Calculations on D0a Cu₃Ti (-0.5% uniaxial strain along [100]) with DFT-r2SCAN (remark: without LO-TO splitting) yield an ω_max(Γ) of 276 cm^-1.

With DFT-r2SCAN, we obtain for BGa₂InPSb₃ (Cm, no. 8) (+2% biaxial strain in the (010) plane, other dimensions held) (remark: doubtful: the k-mesh, or the interpolation on it, may be too coarse; without LO-TO splitting) an ω_max(Γ) of 536 cm^-1.

Calculations on As₄BeMgSi₂ (I4̄, no. 82) with DFT-PBEsol (remark: without LO-TO splitting) yield an ω_max(Γ) of 479 cm^-1.

With DFT-r2SCAN, we obtain for ordered AlAs₀.₄Sb₀.₆ (I4̄m2, no. 119) (-2% biaxial strain in the (001) plane) (remark: without LO-TO splitting) an ω_max(Γ) of 373 cm^-1.

Calculations on Co4Zn (I4/m) (at 4 GPa) with DFT-r2SCAN (remark: without LO-TO splitting) yield an ω_max(Γ) of 280 cm^-1.

With rVV10, we obtain for CuSe (Pmmn) (on the lattice of CuTe) (remark: without LO-TO splitting) an ω_max(Γ) of 201 cm^-1. Experimentally, unstrained CuSe (hexagonal CuSe, P63/mmc) has a highest zone-centre phonon of 262 cm⁻¹ (powder, micro-Raman spectroscopy).

Calculations on silver bismuth sulfide (P4̄m2, no. 115) (on the lattice of AgInS2) with MACE-MPA-0+D3(BJ) (machine-learned potential) (remark: without LO-TO splitting) yield an ω_max(Γ) of 317 cm^-1.

Calculations on CV₂ (P3̄m1, no. 164) (+3.6% shear strain between [0001] and [1-100]) with DFT-HSE06 (remark: without LO-TO splitting) yield an ω_max(Γ) of 712 cm^-1.

Calculations on Cl₂Cs (I4/mmm, no. 139) (-1.5% uniaxial strain along [100]) with DFT-PBEsol (remark: without LO-TO splitting) yield an ω_max(Γ) of 345 cm^-1.

With PET-MAD-S 1.6 (machine-learned potential), we obtain for AlAuTi (F4̄3m, no. 216) (remark: without LO-TO splitting) an ω_max(Γ) of 263 cm^-1.

With HISS, we obtain for AsBa₃N (P6₃/mmc, no. 194) (remark: without LO-TO splitting) an ω_max(Γ) of 488 cm^-1.

Calculations on N₃Ta₂Ti (P6̄2c, no. 190) with PET-OMat-S (machine-learned potential) (remark: without LO-TO splitting) yield an ω_max(Γ) of 690 cm^-1.

Calculations on GeSc2STe3 (R3m) with rVV10 (remark: without LO-TO splitting) yield an ω_max(Γ) of 266 cm^-1.

Calculations on CaSn2 (P-3m1) (+1.5% uniaxial strain along [11-20]) with DFT (LDA) (remark: without LO-TO splitting) yield an ω_max(Γ) of 162 cm^-1.

Calculations on Cd₄Hg₂S₄SeTe (P1, no. 1) (+3% biaxial strain in the (001) plane) with MACE-MPA-0 (machine-learned potential) (remark: without LO-TO splitting) yield an ω_max(Γ) of 242 cm^-1.

Calculations on ordered In₀.₂₅Ga₀.₇₅P₀.₅Sb₀.₅ (P4̄m2, no. 115) (-2% biaxial strain in the (001) plane) with DFT-PBEsol (remark: without LO-TO splitting) yield an ω_max(Γ) of 331 cm^-1.